Computed values

formula	symmetry	case	method	remark	result	observed
ordered SrZr0.5Ti0.5O3	P4/mmm	-	DFT (PBE)	-	ρ_calc 5.099 g/cm3; nearest-neighbor distance averaged over all atoms 2.163 Å; lattice parameter a 5.720 Å; c 4.083 Å; average nearest-neighbor distance around Sr (CN = 12) 2.870 Å	-
ordered Ga0.75Al0.25As0.75Sb0.25 (11-20)	P3m1	d_slab = 8.3 Å	DFT (PBE)	-	CBM depth below vacuum 3.9 eV	-
CeLaTeI2	R3m	sheet, 1 layer	PBE+D3(BJ)	-	ΔE_f -1.5 eV atom⁻¹	-
ordered In0.5Ga0.5Sb (100)	Pmn21	d_slab = 8.9 Å	r²SCAN+D4	doubtful: it includes the strain energy of another functional's geometry	surface energy γ 0.5 J/m²	-
ordered Sc0.5Ga0.5N	C2/m	-	DFT (PBE)	-	ρ_calc 5.511 g/cm3; nearest-neighbor distance averaged over all atoms 2.155 Å; lattice parameter a 10.33 Å; lattice constant b 3.120 Å; c 5.400 Å; β (conventional cell) 98.90 °	-
VMo3N4	P-3m1	Ti substituting for V, 1 in 4	PET-MAD-S 1.6 (machine-learned potential)	-	substitution energy -1.2 eV	-
α-germanium	-	-	r²SCAN+rVV10	-	volume per atom 23 Å^3/atom	volume = 22.63 Å³/atom (298 K, diffraction)
Ti2ReB2	P4/mbm	F substituting for B, 12.5% F	r2SCAN meta-GGA	-	lattice parameter a 5.979 Å; c 3.185 Å; average nearest-neighbor distance at the doped site 2.114 Å; ΔV_atom/V_atom 1.989 %	-